Relaxed structures from a DFT study of Sc on Ta's site in SrBi2Ta2O9 (Cmc21)

They can include metastable forms and reference structures, such as a clean host or a free molecule. Learned potentials proposed many of the starting structures, and made any amorphous part.

A periodic cell (Bi16O72ScSr8Ta15, charge -2), relaxed in r2SCAN with forces of up to 0.17 eV/Å left:
112
Lattice="0 0 -11.1166 0 11.1055 -5.5583 12.5713 -2.7764 0" pbc="T T T"
O 10.382 8.442 -15.566
O 1.689 8.385 -15.4
O 6.293 8.423 -15.118
O 12.544 3.919 -14.086
O 8.62 4.593 -14.092
O 3.949 7.331 -14.096
Ta 10.469 4.188 -14.009
Ta 2.106 6.939 -14.022
Sr 0.049 9.746 -13.969
Bi 5.035 3.977 -13.523
Bi 7.555 6.759 -13.53
Bi 5.028 9.532 -13.528
O 10.409 2.673 -12.788
O 2.102 5.452 -12.78
O 10.389 8.215 -12.774
O 1.698 2.711 -12.616
O 10.872 5.488 -12.605
O 1.685 8.233 -12.599
O 6.312 2.702 -12.331
O 6.276 5.462 -12.338
O 6.301 8.233 -12.333
O 8.624 0.989 -11.346
O 12.539 1.674 -11.344
O 3.959 3.798 -11.315
O 8.617 6.556 -11.336
O 12.539 7.182 -11.29
O 3.965 9.308 -11.309
Ta 2.12 9.723 -11.267
Sr 0.038 1.388 -11.156
Ta 10.483 1.387 -11.233
Ta 2.103 4.151 -11.218
Ta 10.471 6.938 -11.229
Sr 0.005 6.951 -11.196
Bi 7.551 4.344 -10.768
Bi 7.56 -1.197 -10.728
Bi 5.035 7.119 -10.743
Bi 4.968 1.587 -10.619
O 2.143 0.07 -10.037
O 10.417 2.885 -9.998
O 2.107 5.667 -9.992
O 10.441 8.435 -9.99
O 1.649 2.902 -9.873
O 10.862 0.086 -9.836
O 10.85 5.616 -9.828
O 1.662 8.382 -9.83
O 6.347 2.895 -9.562
O 6.295 5.662 -9.572
O 6.302 8.431 -9.552
O 6.27 0.089 -9.544
O 8.613 -0.958 -8.563
O 4.097 1.866 -8.562
O 3.947 7.326 -8.554
O 12.47 -1.655 -8.537
Sc 2.131 1.425 -8.455
O 12.544 3.892 -8.533
O 8.618 4.557 -8.525
Ta 2.095 6.979 -8.464
Ta 10.497 -1.381 -8.442
Sr 0.016 4.152 -8.408
Ta 10.469 4.176 -8.445
Sr 0.009 9.73 -8.433
Bi 7.571 1.179 -7.959
Bi 5.002 3.901 -7.989
Bi 7.549 6.739 -7.967
Bi 5.038 9.546 -7.959
O 2.092 -0.166 -7.162
O 10.419 2.658 -7.221
O 2.102 5.49 -7.185
O 10.448 8.214 -7.228
O 1.662 8.268 -7.074
O 10.858 -0.068 -7.037
O 1.628 2.788 -7
O 10.878 5.475 -7.05
O 6.277 -0.103 -6.768
O 6.327 2.688 -6.754
O 6.282 5.468 -6.751
O 6.298 8.217 -6.782
O 8.616 0.988 -5.772
O 3.96 3.786 -5.759
O 8.632 6.539 -5.779
O 3.955 9.305 -5.8
Sr 0.034 1.379 -5.668
Ta 10.475 1.39 -5.663
O 12.523 1.677 -5.706
Ta 2.106 4.13 -5.706
Ta 10.478 6.943 -5.67
O 12.556 7.199 -5.748
Ta 2.113 9.724 -5.665
Sr 0.019 6.945 -5.64
Bi 7.553 -1.204 -5.18
Bi 5.045 1.567 -5.202
Bi 7.537 4.346 -5.21
Bi 5.046 7.104 -5.219
O 2.114 0.077 -4.403
O 10.393 2.898 -4.434
O 2.086 5.651 -4.413
O 10.87 0.07 -4.269
O 1.694 2.846 -4.263
O 10.879 5.633 -4.271
O 6.276 0.102 -4.001
O 6.297 2.877 -3.998
O 6.276 5.648 -3.993
O 12.569 -1.636 -2.982
O 8.631 -1.001 -2.994
O 3.952 1.77 -2.998
Ta 10.481 -1.371 -2.89
Ta 2.102 1.401 -2.9
Sr 0.019 4.18 -2.871
Bi 7.544 1.22 -2.379
O 2.112 -0.106 -1.666
O 10.886 -0.077 -1.489
O 6.296 -0.124 -1.231

A periodic cell (Bi16O72ScSr8Ta15), relaxed in r2SCAN with forces of up to 0.29 eV/Å left:
112
Lattice="0 0 -11.1166 0 11.1055 -5.5583 12.5713 -2.7764 0" pbc="T T T"
O 10.397 8.433 -15.554
O 1.689 8.388 -15.413
O 6.344 8.413 -15.109
O 3.959 7.262 -14.154
O 12.527 3.95 -14.091
O 8.616 4.573 -14.139
Ta 10.479 4.178 -14.01
Ta 2.108 6.958 -14.047
Sr 0.003 9.707 -14.016
Bi 5.038 4.032 -13.581
Bi 7.526 6.818 -13.547
Bi 4.991 9.606 -13.488
O 10.433 2.682 -12.774
O 2.067 5.486 -12.783
O 10.364 8.222 -12.766
O 1.702 2.72 -12.612
O 10.857 5.501 -12.61
O 1.72 8.271 -12.623
O 6.322 2.694 -12.384
O 6.285 5.483 -12.341
O 6.316 8.25 -12.307
O 3.979 3.833 -11.446
O 0.074 10.028 -11.422
O 8.619 1.019 -11.308
Ta 2.134 4.187 -11.253
O 0.001 4.409 -11.315
O 3.948 9.316 -11.319
Sr 0.023 1.407 -11.202
Ta 10.47 1.378 -11.232
O 8.628 6.543 -11.235
Sr 0.012 6.908 -11.228
Ta 10.459 6.932 -11.238
Ta 2.084 9.649 -11.157
Bi 5.123 1.551 -10.972
Bi 5.032 7.137 -10.779
Bi 7.554 -1.177 -10.711
Bi 7.543 4.366 -10.744
O 2.11 0.074 -10.035
O 10.471 2.886 -10.001
O 2.153 5.695 -10.005
O 10.509 8.423 -9.988
O 1.779 2.928 -9.86
O 10.958 5.629 -9.857
O 10.871 0.063 -9.837
O 1.654 8.389 -9.809
O 6.221 0.13 -9.565
O 6.217 2.877 -9.585
O 6.311 8.415 -9.564
O 6.247 5.629 -9.518
O 8.592 -0.971 -8.585
O 8.645 4.573 -8.612
O 3.949 7.369 -8.558
O 12.488 -1.671 -8.504
Sc 1.934 1.456 -8.515
Ta 10.494 4.189 -8.47
O 0.014 6.663 -8.52
Ta 10.456 -1.377 -8.446
Sr 0.004 4.167 -8.423
Ta 2.103 6.938 -8.421
Sr 12.567 6.98 -8.387
Bi 7.548 1.235 -7.979
Bi 5.105 4.144 -7.999
Bi 7.595 6.82 -7.968
Bi 5.033 9.523 -7.999
O 3.56 0.578 -7.465
O 2.245 -0.083 -7.16
O 10.428 2.689 -7.229
O 2.171 5.481 -7.177
O 10.432 8.229 -7.226
O 10.839 -0.066 -7.056
O 10.873 5.491 -7.072
O 1.677 8.268 -7.069
O 1.652 2.807 -7.014
O 6.223 2.659 -6.85
O 6.283 -0.088 -6.785
O 6.307 5.472 -6.811
O 6.33 8.266 -6.798
O 8.602 1.021 -5.803
O 8.617 6.549 -5.814
O 12.543 7.201 -5.761
O 3.97 9.327 -5.782
Ta 10.47 1.401 -5.683
O 12.517 1.663 -5.73
O 3.981 3.807 -5.689
Ta 2.127 4.121 -5.686
Ta 10.477 6.948 -5.679
Ta 2.122 9.73 -5.673
Sr 0.014 1.421 -5.643
Sr 0.004 6.939 -5.647
Bi 7.553 -1.213 -5.216
Bi 5.027 1.594 -5.213
Bi 5.038 7.163 -5.176
Bi 7.615 4.362 -5.13
O 2.132 0.082 -4.403
O 10.39 2.892 -4.431
O 2.038 5.646 -4.415
O 10.844 0.076 -4.282
O 1.701 2.835 -4.263
O 10.852 5.627 -4.291
O 6.289 0.079 -4.003
O 6.357 2.87 -3.996
O 6.305 5.672 -4.007
O 12.569 -1.61 -2.952
O 8.619 -1.01 -2.992
Ta 10.479 -1.364 -2.9
Ta 2.117 1.415 -2.885
O 3.962 1.803 -2.937
Sr 0.017 4.185 -2.877
Bi 7.56 1.202 -2.487
O 2.12 -0.108 -1.668
O 10.863 -0.06 -1.499
O 6.239 -0.01 -1.212

A periodic cell (Bi16O72ScSr8Ta15, charge +2), relaxed in r2SCAN with forces of up to 0.27 eV/Å left:
112
Lattice="0 0 -11.1166 0 11.1055 -5.5583 12.5713 -2.7764 0" pbc="T T T"
O 1.687 8.365 -15.418
O 10.743 8.415 -15.387
O 6.254 8.436 -15.078
O 0.02 6.659 -14.151
O 8.641 4.559 -14.097
O 3.941 7.364 -14.086
Ta 10.505 4.201 -14.003
Ta 2.067 6.987 -13.974
Sr 0.072 9.809 -13.979
Bi 5.04 4.005 -13.464
Bi 7.505 6.814 -13.498
Bi 4.971 9.524 -13.469
O 2.101 5.426 -12.851
O 10.465 2.748 -12.706
O 10.52 8.321 -12.679
O 10.912 5.542 -12.638
O 1.673 8.228 -12.598
O 6.366 2.711 -12.301
O 6.28 5.484 -12.278
O 6.27 8.236 -12.294
O 8.614 1.002 -11.383
O 3.993 3.807 -11.359
O 12.542 1.631 -11.305
O 8.627 6.601 -11.315
O 3.965 9.209 -11.271
Ta 2.117 9.764 -11.269
O 0.045 9.97 -11.304
Sr 0.048 1.405 -11.247
Ta 10.46 1.388 -11.235
Ta 2.125 4.142 -11.239
Sr 12.56 4.165 -11.191
Ta 10.48 6.935 -11.227
Bi 7.45 -1.268 -10.796
Bi 5.096 1.595 -10.773
Bi 7.581 4.357 -10.757
Bi 4.924 7.131 -10.733
O 2.06 0.047 -10.055
O 2.111 5.685 -10.055
O 10.407 2.823 -9.913
O 1.712 2.855 -9.937
O 10.85 5.597 -9.863
O 10.492 8.376 -9.894
O 10.818 0.014 -9.838
O 1.692 8.381 -9.837
O 6.267 0.089 -9.543
O 6.479 2.824 -9.536
O 6.3 8.309 -9.523
O 6.083 5.443 -9.419
Sc 2.34 1.37 -8.579
O 4.176 2.206 -8.618
O 8.597 4.588 -8.562
O 8.549 -1.13 -8.469
Sr 12.508 1.455 -8.537
O 12.513 3.968 -8.549
Ta 2.067 6.977 -8.506
O 3.936 7.298 -8.526
Ta 10.373 -1.327 -8.41
Ta 10.449 4.202 -8.44
Sr 0.006 9.734 -8.449
O 0.156 1.373 -8.223
Bi 7.577 1.117 -7.968
Bi 5.299 3.868 -7.966
Bi 7.517 6.761 -7.912
Bi 4.971 9.48 -7.934
O 0.994 2.332 -7.398
O 1.956 5.378 -7.328
O 2.336 -0.218 -7.235
O 10.793 0.016 -7.072
O 10.462 2.748 -7.127
O 10.808 5.555 -7.057
O 1.694 8.218 -7.067
O 10.486 8.338 -7.097
O 6.261 -0.107 -6.734
O 6.431 2.632 -6.733
O 6.229 5.393 -6.748
O 6.291 8.219 -6.728
O 3.836 3.756 -6.313
O 3.954 9.287 -5.789
O 0.018 9.931 -5.832
O 8.586 1.013 -5.699
Ta 10.401 1.393 -5.651
Sr 12.518 4.198 -5.688
Ta 2.039 4.293 -5.687
O 0.069 4.406 -5.695
O 8.634 6.682 -5.737
Ta 2.086 9.689 -5.697
Ta 10.507 6.969 -5.647
Sr 12.483 -1.422 -5.527
Bi 7.495 -1.309 -5.172
Bi 5.082 1.481 -5.13
Bi 4.95 7.146 -5.1
Bi 7.599 4.331 -5.04
O 2.313 5.676 -4.504
O 2.161 0.097 -4.431
O 1.864 2.81 -4.443
O 10.441 2.867 -4.384
O 10.846 0.065 -4.277
O 10.894 5.625 -4.281
O 6.243 0.022 -3.98
O 6.314 2.866 -3.986
O 6.267 5.657 -3.957
O 8.6 -1.037 -2.958
O 0.04 1.198 -2.969
O 4.011 1.758 -2.965
Ta 10.452 -1.358 -2.869
Ta 2.151 1.396 -2.909
Sr 0.001 4.145 -2.856
Bi 7.57 1.161 -2.38
O 2.17 -0.12 -1.702
O 1.738 2.742 -1.572
O 10.872 -0.018 -1.519
O 6.237 -0.107 -1.206

A periodic cell (Bi16O72ScSr8Ta15, charge -1, atomic moments summing to 0.9 μB), relaxed in r2SCAN with forces of up to 0.13 eV/Å left:
112
Lattice="0 0 -11.1166 0 11.1055 -5.5583 12.5713 -2.7764 0" pbc="T T T"
O 10.378 8.442 -15.573
O 1.69 8.385 -15.403
O 6.277 8.422 -15.099
O 12.541 3.912 -14.103
O 8.616 4.58 -14.103
O 3.949 7.332 -14.101
Ta 10.477 4.18 -14.011
Ta 2.099 6.938 -14.025
Sr 0.039 9.737 -13.974
Bi 5.034 3.967 -13.493
Bi 7.541 6.768 -13.51
Bi 5.02 9.526 -13.509
O 10.407 2.665 -12.798
O 2.101 5.453 -12.783
O 10.391 8.207 -12.782
O 1.705 2.715 -12.626
O 10.863 5.483 -12.609
O 1.68 8.235 -12.609
O 6.319 2.685 -12.306
O 6.276 5.455 -12.324
O 6.289 8.227 -12.32
O 8.624 0.977 -11.347
O 12.539 1.671 -11.346
O 3.962 3.784 -11.328
O 8.61 6.56 -11.313
O 12.547 7.191 -11.307
O 3.958 9.278 -11.3
Ta 2.111 9.729 -11.273
Sr 0.036 1.393 -11.172
Ta 10.484 1.387 -11.234
Ta 2.103 4.153 -11.219
Sr 0.003 6.95 -11.201
Ta 10.47 6.939 -11.231
Bi 7.571 4.358 -10.751
Bi 7.543 -1.217 -10.712
Bi 5.018 1.597 -10.679
Bi 5.002 7.124 -10.729
O 2.189 0.079 -10.035
O 10.408 2.886 -10.007
O 2.121 5.668 -9.999
O 10.448 8.438 -9.997
O 1.639 2.9 -9.882
O 10.858 0.081 -9.837
O 10.857 5.622 -9.834
O 1.654 8.383 -9.839
O 6.259 0.089 -9.525
O 6.382 2.875 -9.542
O 6.233 5.597 -9.525
O 6.303 8.396 -9.544
O 8.609 -0.982 -8.551
O 12.535 3.898 -8.559
O 12.477 -1.667 -8.541
Sc 2.09 1.435 -8.459
O 4.087 2 -8.541
Ta 10.476 4.18 -8.451
O 8.622 4.572 -8.548
Ta 2.079 6.989 -8.471
O 3.939 7.329 -8.549
Ta 10.502 -1.388 -8.446
Sr 0.01 4.162 -8.42
Sr 0.009 9.745 -8.437
Bi 7.552 6.749 -7.97
Bi 7.619 1.128 -7.949
Bi 5.131 3.879 -7.935
Bi 5.021 9.515 -7.934
O 2.135 -0.161 -7.173
O 10.428 2.658 -7.226
O 2.049 5.507 -7.193
O 10.475 8.213 -7.236
O 10.885 5.476 -7.054
O 1.654 8.278 -7.083
O 10.865 -0.069 -7.046
O 1.614 2.793 -7.008
O 6.276 -0.11 -6.75
O 6.28 5.422 -6.774
O 6.296 8.191 -6.765
O 6.384 2.649 -6.725
O 3.982 3.853 -5.895
O 8.626 0.959 -5.772
O 8.624 6.547 -5.817
O 3.949 9.285 -5.808
Sr 0.036 1.389 -5.658
Ta 10.477 1.388 -5.667
O 12.534 1.667 -5.685
Ta 2.103 4.143 -5.731
Ta 10.476 6.941 -5.676
O 12.562 7.204 -5.732
Ta 2.105 9.729 -5.662
Sr 0.021 6.944 -5.648
Bi 7.553 -1.243 -5.171
Bi 5.086 1.516 -5.168
Bi 5.014 7.106 -5.175
Bi 7.578 4.319 -5.131
O 2.123 0.078 -4.406
O 10.378 2.901 -4.447
O 2.108 5.652 -4.422
O 10.864 0.073 -4.268
O 1.766 2.855 -4.279
O 10.865 5.633 -4.279
O 6.286 0.077 -3.995
O 6.312 2.867 -3.978
O 6.282 5.65 -3.995
O 8.628 -1.016 -2.982
O 0.01 1.164 -3.001
O 3.978 1.747 -2.97
Ta 10.487 -1.368 -2.893
Ta 2.122 1.401 -2.899
Sr 0.032 4.164 -2.879
Bi 7.56 1.183 -2.352
O 2.108 -0.103 -1.664
O 10.885 -0.078 -1.493
O 6.274 -0.125 -1.203

A periodic cell (Bi16O72ScSr8Ta15, charge +1, atomic moments summing to 0.9 μB), relaxed in r2SCAN with forces of up to 0.60 eV/Å left:
112
Lattice="0 0 -11.1166 0 11.1055 -5.5583 12.5713 -2.7764 0" pbc="T T T"
O 10.406 8.43 -15.546
O 1.665 8.394 -15.423
O 6.321 8.438 -15.092
O 12.534 3.954 -14.092
O 8.612 4.579 -14.132
Ta 2.084 6.976 -14.058
O 3.946 7.369 -14.13
Ta 10.476 4.18 -14.012
Sr 12.543 6.938 -14.03
Bi 5.038 4.048 -13.56
Bi 7.56 6.772 -13.537
Bi 5.048 9.525 -13.475
O 10.434 2.691 -12.77
O 2.074 5.514 -12.782
O 10.38 8.23 -12.764
O 1.72 2.727 -12.627
O 10.865 5.508 -12.617
O 1.692 8.301 -12.634
O 6.313 2.684 -12.373
O 6.298 5.471 -12.33
O 6.322 8.219 -12.306
O 3.979 3.854 -11.447
O 3.933 9.281 -11.383
O 0.091 10.046 -11.416
O 8.62 1.011 -11.313
O 12.569 1.634 -11.334
Ta 2.136 4.203 -11.267
Sr 0.011 1.415 -11.23
Ta 10.473 1.381 -11.231
Sr 12.57 4.123 -11.23
O 8.629 6.537 -11.245
Ta 10.456 6.932 -11.238
Ta 2.063 9.62 -11.139
Bi 5.115 1.534 -10.963
Bi 7.56 -1.162 -10.71
Bi 7.555 4.344 -10.726
Bi 5.03 7.109 -10.746
O 2.124 0.065 -10.031
O 10.471 2.884 -9.998
O 2.151 5.696 -10.005
O 10.507 8.421 -9.988
O 1.763 2.939 -9.881
O 10.962 5.628 -9.862
O 10.875 0.062 -9.841
O 1.65 8.38 -9.802
O 6.226 0.132 -9.571
O 6.224 2.869 -9.578
O 6.303 8.418 -9.558
O 6.245 5.611 -9.506
O 8.59 -0.967 -8.587
Sc 1.897 1.476 -8.566
O 8.646 4.578 -8.605
O 3.946 7.366 -8.554
O 12.495 -1.655 -8.507
Ta 10.494 4.19 -8.468
O 0.018 6.658 -8.514
Ta 10.444 -1.371 -8.449
Sr 0.003 4.17 -8.418
Ta 2.1 6.922 -8.409
Sr 12.557 6.979 -8.386
Bi 7.529 1.233 -7.969
Bi 5.119 4.139 -7.996
Bi 7.588 6.826 -7.953
Bi 5.02 9.516 -7.984
O 3.545 0.468 -7.484
O 2.269 -0.073 -7.184
O 10.431 2.694 -7.222
O 2.178 5.467 -7.176
O 10.429 8.236 -7.226
O 10.84 -0.06 -7.061
O 10.874 5.496 -7.075
O 1.674 8.262 -7.07
O 1.725 2.779 -7.014
O 6.274 -0.104 -6.784
O 6.232 2.672 -6.835
O 6.294 5.483 -6.797
O 6.323 8.266 -6.779
O 8.604 1.019 -5.791
O 8.613 6.555 -5.815
O 12.542 7.213 -5.768
O 3.96 9.31 -5.788
Ta 10.466 1.401 -5.685
O 12.535 1.649 -5.742
Ta 2.14 4.114 -5.678
Sr 12.563 4.156 -5.656
Ta 10.475 6.952 -5.683
Ta 2.114 9.727 -5.683
Sr 0.001 1.435 -5.643
O 3.991 3.812 -5.645
Bi 7.557 -1.202 -5.194
Bi 5.029 1.617 -5.17
Bi 5.03 7.169 -5.182
Bi 7.602 4.37 -5.148
O 2.157 0.087 -4.436
O 10.41 2.889 -4.426
O 2.073 5.661 -4.41
O 10.848 0.073 -4.286
O 1.686 2.838 -4.264
O 10.847 5.625 -4.296
O 6.284 0.093 -3.989
O 6.359 2.874 -3.985
O 6.304 5.683 -3.998
O 8.613 -1.011 -3
O 0.006 1.16 -2.957
O 3.963 1.81 -2.988
Ta 10.474 -1.361 -2.904
Ta 2.107 1.417 -2.895
Sr 0.005 4.189 -2.882
Bi 7.579 1.211 -2.477
O 2.13 -0.107 -1.68
O 10.858 -0.058 -1.507
O 6.237 -0.005 -1.205

A periodic cell (Bi16O72ScSr8Ta15, charge +2), relaxed in r2SCAN with forces of up to 0.39 eV/Å left:
112
Lattice="0 0 -11.1166 0 11.1055 -5.5583 12.5713 -2.7764 0" pbc="T T T"
O 10.399 8.433 -15.537
O 1.744 8.385 -15.395
O 6.348 8.423 -15.064
O 12.554 3.937 -14.088
O 8.641 4.577 -14.124
Ta 10.514 4.176 -13.995
Ta 2.122 6.942 -14.005
O 3.977 7.328 -14.027
Sr 0.05 9.704 -13.983
Bi 7.569 6.769 -13.558
Bi 4.992 9.453 -13.469
Bi 5.107 3.877 -13.423
O 10.461 2.661 -12.774
O 2.09 5.461 -12.767
O 10.338 8.214 -12.754
O 1.695 2.703 -12.616
O 10.877 5.485 -12.602
O 1.682 8.248 -12.594
O 6.256 2.475 -12.272
O 6.364 5.388 -12.336
O 6.317 8.186 -12.308
O 3.988 3.787 -11.459
O 8.658 0.933 -11.387
Bi 4.906 0.988 -11.272
O 0.026 4.409 -11.303
O 12.545 7.204 -11.308
O 4 9.238 -11.297
Ta 2.165 9.705 -11.257
Sr 0.036 1.37 -11.178
Ta 10.489 1.369 -11.221
Ta 2.062 4.154 -11.227
O 8.649 6.404 -11.227
Sr 0.026 6.934 -11.199
Ta 10.555 6.94 -11.215
Bi 7.622 -1.206 -10.695
Bi 7.717 4.517 -10.71
Bi 5.053 7.029 -10.742
O 2.133 0.066 -10.031
O 10.45 2.874 -10.001
O 2.164 5.65 -9.991
O 10.429 8.419 -9.979
O 1.759 2.883 -9.854
O 10.889 0.062 -9.833
O 10.923 5.606 -9.828
O 1.689 8.379 -9.823
O 6.233 0.176 -9.736
O 4.909 2.65 -9.62
O 6.348 8.365 -9.569
O 6.313 5.585 -9.495
O 4.15 2.049 -8.667
O 8.606 -0.893 -8.56
O 8.659 4.569 -8.555
O 3.992 7.293 -8.554
O 12.5 -1.664 -8.497
Sc 2.008 1.374 -8.453
O 0.023 6.658 -8.519
Ta 2.1 6.965 -8.463
Ta 10.49 -1.38 -8.429
Sr 0.035 4.148 -8.403
Ta 10.52 4.174 -8.441
Sr 0.037 9.724 -8.413
Bi 5.026 9.394 -8.069
Bi 7.589 1.173 -7.883
Bi 7.626 6.798 -7.912
Bi 4.93 4.271 -7.661
O 2.202 -0.179 -7.162
O 10.46 2.656 -7.23
O 2.159 5.473 -7.187
O 10.447 8.224 -7.211
O 1.725 8.26 -7.065
O 10.881 -0.078 -7.039
O 1.717 2.772 -6.985
O 10.895 5.474 -7.049
O 6.264 -0.098 -6.788
O 6.249 2.735 -6.82
O 6.307 8.213 -6.777
O 6.314 5.561 -6.648
O 8.615 1.005 -5.875
O 8.646 6.514 -5.765
O 4.009 9.444 -5.815
Ta 10.5 1.393 -5.671
O 12.548 1.664 -5.724
O 3.992 3.912 -5.669
Ta 2.08 4.143 -5.673
Ta 10.515 6.938 -5.657
O 12.564 7.179 -5.742
Ta 2.128 9.711 -5.658
Sr 0.044 1.397 -5.647
Sr 0.036 6.954 -5.635
Bi 7.564 -1.25 -5.199
Bi 5.076 1.57 -5.17
Bi 5.076 7.136 -5.154
Bi 7.643 4.38 -5.108
O 2.152 0.071 -4.403
O 10.402 2.878 -4.432
O 2.069 5.666 -4.396
O 10.858 0.07 -4.284
O 1.717 2.846 -4.255
O 10.885 5.621 -4.272
O 6.323 0.104 -4.047
O 6.3 5.666 -3.952
O 6.335 2.883 -3.946
O 8.639 -0.974 -3.002
O 0.004 1.141 -3.004
Ta 10.502 -1.374 -2.883
Ta 2.094 1.395 -2.897
O 3.972 1.796 -2.937
Sr 0.02 4.183 -2.872
Bi 7.655 1.151 -2.439
O 2.103 -0.092 -1.656
O 10.921 -0.075 -1.499
O 6.345 -0.2 -1.336

A periodic cell (Bi16O72ScSr8Ta15, charge +2), relaxed in r2SCAN with forces of up to 0.32 eV/Å left:
112
Lattice="0 0 -11.1166 0 11.1055 -5.5583 12.5713 -2.7764 0" pbc="T T T"
O 10.441 8.424 -15.534
O 1.633 8.429 -15.427
O 6.231 8.52 -15.029
O 8.612 4.583 -14.091
O 0.004 6.712 -14.104
O 3.906 7.672 -14.077
Ta 10.467 4.186 -14.015
Ta 2.03 7.003 -14.047
Sr 12.536 6.968 -14.036
Bi 5.008 4.04 -13.542
Bi 7.59 6.72 -13.492
Bi 5.093 9.477 -13.409
O 10.45 2.706 -12.756
O 2.152 5.508 -12.816
O 10.386 8.243 -12.761
O 1.724 2.708 -12.624
O 10.898 5.52 -12.632
O 1.628 8.267 -12.601
O 6.289 2.681 -12.358
O 6.294 5.452 -12.303
O 6.333 8.187 -12.276
O 3.951 9.281 -11.508
O 3.98 3.817 -11.437
O 0.11 10.08 -11.417
O 8.616 0.997 -11.275
Ta 2.129 4.198 -11.268
O 0.019 4.415 -11.347
O 8.632 6.523 -11.279
Sr 0.011 1.418 -11.23
Ta 10.473 1.379 -11.23
Sr 12.566 4.124 -11.21
Ta 10.455 6.936 -11.249
Ta 2.053 9.659 -11.185
Bi 5.055 1.549 -10.952
Bi 7.527 -1.117 -10.686
Bi 7.532 4.302 -10.702
Bi 5.03 7.062 -10.689
O 2.065 0.13 -10.139
O 10.468 2.872 -9.988
O 2.171 5.716 -10.031
O 10.494 8.413 -9.987
O 1.784 2.951 -9.862
O 10.954 5.629 -9.874
O 10.901 0.061 -9.848
O 1.724 8.424 -9.813
O 6.203 2.832 -9.562
O 6.128 0.085 -9.497
O 6.238 5.588 -9.484
O 6.299 8.409 -9.528
O 8.6 -0.954 -8.597
Sc 1.928 1.447 -8.568
O 8.638 4.569 -8.59
O 12.522 -1.632 -8.471
Ta 10.451 -1.36 -8.452
Ta 10.489 4.193 -8.472
O 0.028 6.675 -8.549
O 3.963 7.354 -8.529
Sr 0.027 4.163 -8.407
Ta 2.099 6.926 -8.423
Sr 12.554 6.972 -8.406
Bi 7.498 1.229 -7.965
Bi 5.092 4.118 -7.944
Bi 7.583 6.812 -7.917
Bi 4.994 9.508 -7.94
O 3.654 0.174 -7.788
O 2.335 -0.223 -7.35
O 10.462 2.712 -7.208
O 2.17 5.457 -7.202
O 10.418 8.247 -7.22
O 10.839 -0.04 -7.066
O 10.867 5.504 -7.086
O 1.667 8.251 -7.08
O 1.813 2.748 -7
O 6.257 -0.157 -6.785
O 6.241 2.665 -6.807
O 6.267 5.483 -6.77
O 6.3 8.252 -6.726
O 8.596 1.029 -5.803
O 8.612 6.556 -5.809
O 12.531 7.209 -5.808
O 3.939 9.31 -5.798
Ta 10.455 1.402 -5.687
Sr 0.012 1.469 -5.653
O 12.566 1.641 -5.729
Ta 2.156 4.128 -5.676
Sr 12.56 4.153 -5.673
Ta 10.479 6.953 -5.686
Ta 2.081 9.735 -5.703
O 4.019 3.846 -5.647
Bi 4.984 7.198 -5.167
Bi 7.572 -1.224 -5.117
Bi 4.994 1.618 -5.135
Bi 7.555 4.383 -5.147
O 2.2 0.143 -4.513
O 10.422 2.883 -4.41
O 2.173 5.722 -4.429
O 10.837 0.071 -4.295
O 1.713 2.871 -4.251
O 10.854 5.614 -4.301
O 6.279 0.105 -3.981
O 6.338 2.88 -3.965
O 6.29 5.723 -3.983
O 8.607 -1.017 -3.006
O 0.007 1.163 -2.979
O 3.971 1.817 -2.972
Ta 10.479 -1.362 -2.906
Ta 2.11 1.413 -2.908
Sr 0.002 4.175 -2.886
Bi 7.544 1.229 -2.464
O 2.135 -0.146 -1.755
O 10.853 -0.049 -1.516
O 6.222 0.002 -1.176
